According to r2SCAN+D3(BJ), TiSeS (P4̄m2) has a volume per atom of 25.7 Å³ per atom.

According to HSE06, BaPbGa₄O₈ (Pm) (lattice parameters set to BaPbAl₄O₈ values) has a computed Eg (direct) of 4.944 eV.

According to PBEsol, RbNa2MnO4 (I-4) (on the lattice of RbNa2ReO4) (remark: doubtful) has an effective mass of electrons of 2.57 m₀.

At the LAK level, Cu₂ZnSnS₄ (Ama2) (remark: doubtful: it includes the strain energy of another functional's geometry) shows a ΔHf of -0.57 eV atom⁻¹. Measurements on Cu2ZnSnS4 (I-4) find a formation enthalpy of -467.6 kJ/mol.

According to r2SCAN, TiNi₇ (P6̄m2) (lattice parameters set to VNi₇ values) has a magnetic moment of 0.29 μ_B/atom.

At the WC level, Rb₂LiCrI₆ (P3̄m1) shows a ΔHf of -1.19 eV atom⁻¹.

According to HSE06, Zn₂STe (R3m) has a computed energy band gap of 1.30 eV. Measurements on ZnS0.5Te0.5 (alloy) find a band gap of 2.36 eV.

According to PBEsol, Ag2CuAlSe4 (I-4) (+1.2% uniaxial strain along [001]) has an average DOS within approximately ±0.2 eV of the Fermi level of 0.717 states/eV per atom, a total energy per atom referenced to zero strain of 0.175 meV/atom and an applied uniaxial stress (σ > 0 for tension) of 0.257 GPa.